According to r²SCAN, the scandium indium aluminum nitride ScIn₂AlN₄ (Amm2) has a V/N of 13.9 Å^3/atom.

Experiment gives MoAlB (Cmcm) a volume of 11.61 Å³/atom (diffraction). According to LDA, MoAlB MAB phase has a V/N of 11.3 Å^3/atom.

According to r²SCAN, intermetallic Bi₂Ir (Fm3̄m) has a V/N of 25.1 Å^3/atom.

At the r²SCAN+rVV10 level, intermetallic InCu (Pmma) shows a V/N of 16.8 Å^3/atom.

According to PBEsol, Ga₂Al₂N₃P (P3m1) has a V/N of 12.8 Å^3/atom.

At the PBEsol level, Ba2PdGe (R3m) shows a V/N of 37.5 Å^3/atom.

At the PBEsol level, the scandium gallium nitride ScGaN₂ (R3̄m) (under uniaxial strain of +0.8% in the [112̄0] direction) shows a V/N of 10.3 Å^3/atom.

According to PBEsol, the lanthanum yttrium copper sulfide LaYCu₂S₄ (P3̄m1) ((112̄0) biaxial strain, ε = -0.75%) has a V/N of 26.6 Å^3/atom.

According to PBEsol, the niobium osmium phosphide NbOsP (F4̄3m) has a V/N of 16.6 Å^3/atom.

At the GFN1-xTB (tight binding) level, Ga₃BP₄ (R3m) (at 10 GPa) shows a V/N of 18.1 Å^3/atom.

According to PBEsol+D3(BJ), the barium magnesium fluoride Ba₂MgF₆ (I4/mmm) has a V/N of 14.2 Å^3/atom.

According to r²SCAN, the scandium bismuth sulfide ScBiS₂ (P1) has a V/N of 25.6 Å^3/atom.

At the r²SCAN level, intermetallic TiPtIn (P6₃/mmc) shows a V/N of 17.3 Å^3/atom.

At the SevenNet-0 (machine-learned potential) level, intermetallic Ba₈NiPt₃ (R3̄m) shows a V/N of 49.2 Å^3/atom.

According to HSE06, the sodium aluminum zirconium oxide NaAlZrO₄ (I4̄) has a V/N of 16.5 Å^3/atom.

At the PET-MAD-S 1.6 (machine-learned potential) level, the strontium calcium bismuth sulfide Sr₂Ca₂Bi₂S (I4/mmm) (under uniaxial strain of -4.5% in the [001] direction) shows a V/N of 33.2 Å^3/atom.

At the PET-OMat-S (machine-learned potential) level, Ga₃AsSb₂ (Cmc2₁) shows a V/N of 27.9 Å^3/atom.

At the PET-OMat-S (machine-learned potential) level, the titanium iridium cobalt germanide TiIrCoGe (I4̄m2) (under uniaxial strain of -1% in the [001] direction) shows a V/N of 13.6 Å^3/atom.

According to HSE06, the barium zinc silver germanide Ba₄Zn₃AgGe₄ (I4̄2m) has a V/N of 27.2 Å^3/atom.

According to PBEsol, the sodium lead sulfide Na₂Pb₂S₃ (C2/m) (under uniaxial strain of +0.75% in the [001] direction) has a V/N of 28.4 Å^3/atom.

When ZrPtSi (Pnma) is measured, the volume is 16.17 Å³/atom (295 K, diffraction). According to PBEsol, the zirconium platinum silicide ZrPtSi (F4̄3m) has a V/N of 18.6 Å^3/atom.

According to SevenNet-l3i5 (machine-learned potential), intermetallic Ir₆Zn₃Al₂Ga (Immm) has a V/N of 13.9 Å^3/atom.

According to BEEF-vdW, intermetallic TaPd₆Sn (P4/mmm) has a V/N of 16.4 Å^3/atom.

According to WC, the titanium nickel antimonide TiNi₅Sb (P4/mmm) has a V/N of 13.2 Å^3/atom.

At the SevenNet-l3i5 (machine-learned potential) level, MnZnP2O7 (C2) shows a V/N of 11.5 Å^3/atom.

At the MACE-MPA-0 (machine-learned potential) level, intermetallic CuNi₂Co₃ (P4/mmm) shows a V/N of 11.1 Å^3/atom.

At the PET-OMat-S (machine-learned potential) level, the gold tin bismuth antimonide Au₃Sn₆BiSb₂ (C2/m) shows a V/N of 26.9 Å^3/atom.

According to PET-OMat-S (machine-learned potential), intermetallic Mn₃CoNi₂ (P4/mmm) has a V/N of 12.2 Å^3/atom.

According to r²SCAN+rVV10, BGaAl₃As₅ (Imm2) has a V/N of 20.8 Å^3/atom.

According to r²SCAN+SOC, intermetallic SrCa₃Ag₆Ga₂ (R3m) has a V/N of 21.9 Å^3/atom.

Experimentally, LaCuO3 (P4/mmm) has a volume of 11.59 Å³/atom (diffraction). According to LDA, LaCuO3 (Ama2) has a V/N of 13.3 Å^3/atom.

At the BLYP level, the zirconium niobium carbide Zr₃NbC₄ (Cmmm) shows a V/N of 13.0 Å^3/atom.